LDA+SOC run on HfZrN2 (P-6m2) finished: density of states within about 0.2 eV of the Fermi level = 0.260 states/eV per atom
GGA-PBE run on As2Te3, sheet, -1.5% uniaxial strain along a shortest lattice vector finished: computed band gap = 0.72 eV
r2SCAN meta-GGA run on eta′-Cu6Sn5, +1.5% isotropic strain within the (001) plane finished: longest distance from Cu to its first shell of neighbours = 2.876 Å, strain normal to the (001) plane = -1.194 %
PBE+D3(BJ) run on WVS3Se (P3m1, no. 156), +0.8% isotropic strain within the (0001) plane finished: volume = 17.9 Å³ per atom
rigid-ion Morse (force field) run on Ba2ZrTiO6 (P4mm), -1% uniaxial strain along [100] finished: lowest optical phonon at the zone centre (negative if imaginary) = 105.9 cm⁻¹
PET-OMAD-S (machine-learned potential) run on SnSi2Ge3 (Cc, no. 9) finished: volume = 23.3 Å³ per atom
PET-OMat-S (machine-learned potential) run on PbSnSe2 (R-3m) finished: shear modulus (Hill average) = 23.01 GPa, Young's modulus (Hill average) = 59.16 GPa, elastic constant C11 = 74.90 GPa, elastic constant C12 = 24.64 GPa, elastic constant C13 = 37.75 GPa, elastic constant C33 = 63.68 GPa
GGA-PBE run on anti-NiAs-type NbN finished: volume = 10.7 Å³ per atom [experimental value: volume 10.55 Å³/atom (diffraction)]
GGA-PBEsol run on MgCdS2 (R3m, no. 160), +1.5% isotropic strain within the (10-10) plane finished: energy relative to the unstrained cell = 2.430 meV/atom, mean in-plane stress, positive in tension = 1.192 GPa
GGA-PBEsol run on ZrNiGe2 (Pmc21, no. 26) finished: lattice constant a = 3.045 Å, lattice constant b = 6.794 Å, lattice constant c = 6.207 Å, density = 7.634 g/cm³, mean distance to the nearest neighbour = 2.481 Å
GGA-PBEsol run on InScSi2O7 (C2, no. 5) finished: computed smallest direct gap = 3.620 eV
rev-vdW-DF2 run on Ru2Cl3I3 (Amm2) finished: formation energy = -0.54 eV per atom
GGA-PBE run on CsKCr4As4 (C2/m, no. 12) finished: formation energy = -0.19 eV per atom
PET-OMAD-S (machine-learned potential) run on TaVN2 (P-6m2, no. 187) finished: elastic constant C44 = 197.4 GPa, Poisson's ratio (Hill average) = 0.219, longitudinal speed of sound in a polycrystal = 7.292 km/s, transverse speed of sound in a polycrystal = 4.375 km/s, elastic Debye temperature = 678.2 K
GGA-PBE run on AlTaC2 (P3m1, no. 156), keeping the AlVC2 lattice finished: computed band gap = 0.00 eV
GGA-PBE run on MoReS2Se2, 2D sheet, +1% in-plane biaxial strain (remark: doubtful) finished: work function = 4.72 eV